First-principles data

DFT (r2SCAN) run on Al2NP (P-4m2, #115), biaxially strained by +2.4% in the (110) plane (remark: doubtful) finished: density of states within about 0.2 eV of the Fermi level = 0.050 states/eV per atom
DFT (r2SCAN) run on Li2O (Fm-3m, #225), biaxially strained by +3.6% in the (110) plane (remark: doubtful; without LO-TO splitting) finished: top optical phonon = 567 cm⁻¹ [measured: unstrained Li2O (antifluorite, Fm-3m): highest zone-centre phonon 520 cm⁻¹ (powder, Raman spectroscopy)]
DFT (PBEsol) run on CuAgCl2 (R3m, #160), external pressure of 3 GPa finished: volume = 20 Å³ per atom
PW91 run on TiWAl (Fmm2), -1.6% uniaxial strain along [010] finished: volume = 16 Å³ per atom
PBEsol+D3 run on wurtzite GaAs finished: theoretical smallest direct gap = 0.489 eV [measured: GaAs (sphalerite, F-43m): band gap 1.43 eV (at Γ)]
hybrid DFT (HSE06) run on HgCdSnSe3 (P3m1, #156) finished: theoretical band gap = 1.0 eV
DFT (PBE) run on Cu2NbTi (Pmm2, #25) finished: density = 7.440 g/cm³, mean distance to the nearest neighbour = 2.706 Å, lattice constant a = 2.730 Å, lattice constant b = 4.663 Å, lattice constant c = 4.697 Å, mean distance from the Nb site to its 12 nearest neighbours = 2.767 Å
PBEsol+D3 run on LiNaP2Se4 (Cm, #8), at the lattice parameters of NaLiAs2Se4 finished: theoretical smallest direct gap = 0.350 eV
DFT (PBEsol) run on Zn6S5Se (P3m1), +1.5% biaxial strain in the (0001) plane finished: lattice constant a = 3.877 Å, lattice constant c = 18.58 Å, density = 4.337 g/cm³, mean distance to the nearest neighbour = 2.334 Å, shortest distance from S to its first shell of neighbours = 2.315 Å, longest distance from S to its first shell of neighbours = 2.354 Å
DFT (PBEsol) run on Al2LuLaO6 (I-42m, #121) finished: volume = 10 Å³ per atom
PET-OMat-S (machine-learned potential) run on Ti4HfN5 (I4/m, #87) (remark: without LO-TO splitting) finished: top optical phonon = 598 cm⁻¹
DFT (PBEsol) run on GaAgSSe, sheet finished: mean distance to the nearest neighbour = 2.416 Å, height between the outermost atoms = 3.969 Å, lattice constant a = 3.957 Å, mean distance from the Ag site to its 4 nearest neighbours = 2.359 Å
HSE06@PBE run on ZrHf3Se8 (C2/m, #12) (remark: doubtful: the gap is so narrow that the bands may be crossed or inverted) finished: theoretical band gap = 0.1 eV
DFT (r2SCAN) run on W3SeO12 (Pmm2) finished: volume = 13 Å³ per atom
DFT (PBEsol) run on Al4CuRh (P4/mmm, #123), external pressure of 2.5 GPa finished: lattice constant a = 4.208 Å, lattice constant c = 5.443 Å, density = 4.726 g/cm³, mean distance to the nearest neighbour = 2.505 Å
DFT (PBE) run on Ni4Mo3W (P-6m2, #187) finished: density = 10.83 g/cm³, mean distance to the nearest neighbour = 2.653 Å, lattice constant a = 2.696 Å, lattice constant c = 17.20 Å, mean distance from the Ni site to its 12 nearest neighbours = 2.675 Å